tetragonal CrNbTe2O10 in No. 75 was studied in LAK, where its density of states within about 0.4 eV of the Fermi level equals 0.169 states/eV per atom.
Within DFT (PBE), hexagonal Mn2PtNiSb2 in No. 189 is found to have a density of states within about 0.4 eV of the Fermi level of 0.640 states/eV per atom, a spin polarisation near the Fermi level of -24.86 % and a largest spin moment on one atom of 3.545 μB.
orthorhombic WHfV2O8 in No. 65 (spins ferromagnetic) was studied in DFT-LDA, where its density of states within about 0.4 eV of the Fermi level equals 0.558 states/eV per atom, its spin polarisation near the Fermi level equals 48.77 % and its largest spin moment on one atom equals 1.341 μB.
Within r2SCAN meta-GGA, monoclinic RuIr3O8 in No. 12 (+3% shear strain between [001] and [100]) is found to have a density of states within about 0.4 eV of the Fermi level of 0.458 states/eV per atom, an energy relative to the unstrained cell of 6.667 meV/atom and a shear stress of 6.754 GPa.
Ta4RuS8 in P-3m1 was studied in revPBE, where its density of states within about 0.4 eV of the Fermi level equals 0.491 states/eV per atom.
HfZrS3O in Amm2 was studied in DFT-LDA, where its density of states within about 0.4 eV of the Fermi level equals 0.071 states/eV per atom.
L10 CoPt in P4/mmm (spins ferromagnetic) was studied in DFT (PBEsol), where its density of states within about 0.4 eV of the Fermi level equals 1.170 states/eV per atom, its spin polarisation near the Fermi level equals -55.37 % and its largest spin moment on one atom equals 1.855 μB. Experiment gives CoPt (P4/mmm) an ordered moment of 1.7 μB (for Co, on a powder).
Within DFT (PBE), tetragonal Li6SiWSe8 in No. 111 is found to have a density of states within about 0.4 eV of the Fermi level of 0.472 states/eV per atom.
hexagonal Ga3V3P8 in No. 174 was studied in DFT-LDA, where its density of states within about 0.4 eV of the Fermi level equals 0.437 states/eV per atom.
Within DFT-LDA, InB7P8 in Imm2 is found to have a density of states within about 0.4 eV of the Fermi level of 0.055 states/eV per atom.
Within DFT (PBE), orthorhombic ordered Hf0.25Zr0.75Si2 in No. 38 (on the lattice of HfTi3Si8) is found to have a density of states within about 0.4 eV of the Fermi level of 0.215 states/eV per atom.
Within DFT (PBE), monoclinic Mo3ReS4Se4 in No. 6 (+2.4% biaxial strain in the (001) plane, other dimensions held) is found to have a density of states within about 0.4 eV of the Fermi level of 0.287 states/eV per atom.
trigonal Pt3Au2CuSn6 in No. 164 was studied in revPBE, where its density of states within about 0.4 eV of the Fermi level equals 0.436 states/eV per atom.
Within DFT (PBEsol), orthorhombic Hf3NbO8 in No. 38 (-3% uniaxial strain along [010]) (remark: doubtful: the average over energy may be far from the value at the Fermi level itself, and can even change the other way) is found to have a density of states within about 0.4 eV of the Fermi level of 0.308 states/eV per atom.
Within PW91, monoclinic Zr2NbN3 in No. 12 is found to have a density of states within about 0.4 eV of the Fermi level of 0.382 states/eV per atom.
cubic niobium ditelluride in No. 205 was studied in DFT-LDA, where its density of states within about 0.4 eV of the Fermi level equals 1.321 states/eV per atom.
HfZrAl3C4 in P-6m2 was studied in DFT (PBEsol) (remark: doubtful), where its density of states within about 0.4 eV of the Fermi level equals 0.105 states/eV per atom.
Within DFT-LDA, SrSn2O3 in P4/nmm is found to have a density of states within about 0.4 eV of the Fermi level of 0.248 states/eV per atom.
Within DFT (PBE), orthorhombic ordered WGe0.5Si1.5 in No. 74 (at 1.5 GPa) is found to have a density of states within about 0.4 eV of the Fermi level of 0.170 states/eV per atom.
monoclinic Mo3VS7Se in No. 8 was studied in PBE+D3(BJ) (remark: doubtful), where its density of states within about 0.4 eV of the Fermi level equals 0.256 states/eV per atom.
tetragonal Sr3Ru2O5Br2 in No. 139 was studied in r2SCAN meta-GGA, where its density of states within about 0.4 eV of the Fermi level equals 0.561 states/eV per atom.
monoclinic Hf2Zr3TiN6 in No. 8 was studied in DFT (PBEsol), where its density of states within about 0.4 eV of the Fermi level equals 0.349 states/eV per atom.
Within RPBE, hexagonal La5Sb3 in No. 193 (on the lattice of La5Pb3) is found to have a density of states within about 0.4 eV of the Fermi level of 1.164 states/eV per atom.
orthorhombic MoReSn2S8 in No. 25 (+1% uniaxial strain along [001]) was studied in DFT-LDA, where its density of states within about 0.4 eV of the Fermi level equals 0.362 states/eV per atom.
Within DFT (PBEsol), Ni8GeSi7 in Cm (-1.6% biaxial strain in the (001) plane) is found to have a density of states within about 0.4 eV of the Fermi level of 0.271 states/eV per atom and a mean in-plane stress, positive in tension of -4.642 GPa.
L12 Fe3Ga (no spin) was studied in DFT (PBE), where its density of states within about 0.4 eV of the Fermi level equals 2.297 states/eV per atom.
Within DFT (PBEsol), rhombohedral Co3NiSi8 in No. 166 (-3% biaxial strain in the (0001) plane) is found to have a density of states within about 0.4 eV of the Fermi level of 0.256 states/eV per atom, an energy relative to the unstrained cell of 26.50 meV/atom and a mean in-plane stress, positive in tension of -11.38 GPa.
trigonal HfPtSe4 in No. 164 (on the lattice of TiPtSe4) was studied in PBE+D3(BJ), where its density of states within about 0.4 eV of the Fermi level equals 0.178 states/eV per atom.
Within DFT (PBEsol), orthorhombic Th3Tl5 in No. 63 (+1% biaxial strain in the (001) plane, other dimensions held) is found to have a density of states within about 0.4 eV of the Fermi level of 0.632 states/eV per atom, an energy relative to the unstrained cell of 3.036 meV/atom and a mean in-plane stress, positive in tension of 1.720 GPa.
Within rVV10, monoclinic Hf2TiN3 in No. 12 (C2/m order) is found to have a density of states within about 0.4 eV of the Fermi level of 0.372 states/eV per atom.
Ru2Co2NiSi10 in Cm (+3% biaxial strain in the (001) plane, other dimensions held) was studied in DFT (PBEsol), where its density of states within about 0.4 eV of the Fermi level equals 0.414 states/eV per atom, its energy relative to the unstrained cell equals 27.75 meV/atom and its mean in-plane stress, positive in tension equals 10.03 GPa.
Within DFT (PBE), monoclinic RuNi3Si8 in No. 12 (at 4.5 GPa) is found to have a density of states within about 0.4 eV of the Fermi level of 0.221 states/eV per atom.